Compound, Method, Average volume per atom [Å³ per atom], measured
β-Bi₂Ti₄O₁₁, r2SCANh, 12, volume 12.24 Å³/atom (diffraction)